Computed values

Compound	Space group	Case	Functional	Remark	Result	experiment
gas-phase dissociative ionization e⁻ + AuMe(CO) → AuMe + CO⁺ + 2 e⁻	-	-	r2SCAN-D4//ωB97X-D3(BJ)	not checked against measurements	thermochemical threshold energy at 0 K 15.53 eV	-
B2 ScCu	Pm-3m	-	DFT (PBEsol)	-	lattice constant a 3.2094 Å	a = 3.257 Å (experimental lattice constant quoted from earlier work)
isolated system of one neutral aluminum atom and one neutral tungsten atom	-	lowest-energy state found, with respect to the isolated atoms	scalar-relativistic CCSD(T)	not checked against measurements; lacks spin-orbit coupling, which matters here	interaction energy (0.9 Å apart) 179.6 eV; interaction energy (1 Å apart) 116.1 eV; interaction energy (1.1 Å apart) 74.96 eV; interaction energy (1.2 Å apart) 48.30 eV; interaction energy (1.3 Å apart) 31.43 eV; interaction energy (1.4 Å apart) 20.66 eV	-
gaseous Co(CO)3	-	name: tricarbonylcobalt	r2SCAN-D4//ωB97X-D3(BJ)	-	vertical ionization energy 8.31 eV; adiabatic ionization energy 7.81 eV	-
H-saturated Si(100)-2×1 (two H per dimer, one on each Si)	-	band of the Si-B stretch of B bonded to two Cl and Si (mixed with the symmetric B-Cl stretch of Cl bonded to B; one mode per cell) at the reacting site after the step Si-H* + BCl3 → Si-BCl2* + HCl, cell area 1.2 nm²	DFT (PBEsol)	not checked against measurements; the product may have lower forms	infrared intensity (per cell, field normal to the surface) 54 km/mol	-
hydroxylated α-Al2O3(0001), with 15.3 bridging OH per nm²	-	surface Al atom (bonded to 5 O, and to N of the adsorbate; 1.2 Å below the adsorbate-free surface's top heavy atom) beside the adsorbed product of the step OH* + aniline → NHPh* + H2O, coverage 0.73 per nm²	HSE06 ΔSCF on r2SCAN+rVV10 geometries	its calibration, in a metal, may not carry over; the product may have lower forms	core-level Al 2p3/2 binding energy (from the vacuum level of the adsorbate-free surface, calibrated to one measured line) 77.62 eV	-
silicon at the Mo(110)//bcc Ta(110) coincidence interphase boundary	-	one impurity atom per 0.63 nm², near-coincidence match of 9:8 surface cells, in-plane rotation 19.5°, misfit accommodated by straining the tantalum 1.1% and 1.1%	DFT (PBEsol)	not checked against measurements; an idealized interface, with no sites tried inside the Ta; an atom of the conductor has entered the other material	segregation energy from a substitutional site in bulk Mo (negative if bound) (most stable site) -0.78 eV	-
a-Ga-Zn-O (Ga:Zn = 1:5) containing an H_i defect	-	charge state -1, H bonded to Zn (1.56 Å), closest O 2.68 Å away from H	DFT (r2SCAN)	a learned potential made the glass; this method's wavenumbers just missed their lab check	highest harmonic wavenumber of H 1714 cm-1; Bader charge of H -0.40 e	-